Benchmark for LiC12 (P6/mmm)

Band gap
- expt.: 0 eV (a metal, no gap)
- calculated, PBE+D4: 0.00 eV
- calculated, r2SCAN: 0.00 eV
- calculated, LDA: 0.00 eV
- calculated, GFN1-xTB (tight binding): 0.00 eV
- calculated, rev-vdW-DF2: 0.00 eV
- calculated, vdW-DF-cx: 0.00 eV
- calculated, r2SCAN+D3(BJ): 0.00 eV
- calculated, vdW-DF-C09: 0.00 eV
- calculated, PBE+D3(BJ): 0.00 eV
- calculated, r2SCAN+rVV10: 0.00 eV
- calculated, r2SCAN+D4: 0.00 eV

Lattice constant c
- expt.: 7.065 Å (second-stage graphite intercalate)
- expt.: 7.066 Å (X-ray powder diffraction)
- expt.: 7.029 Å (stage 2)
- calculated, rev-vdW-DF2: 6.937 Å
- calculated, PBE+D3(BJ): 6.983 Å
- calculated, r2SCAN+D3(BJ): 6.954 Å

Lattice constant a
- expt.: 4.29 Å (in situ neutron powder diffraction)
- expt.: 4.288 Å
- calculated, r2SCAN+D3(BJ): 4.277 Å
- calculated, PBE+D3(BJ): 4.289 Å
- calculated, rev-vdW-DF2: 4.295 Å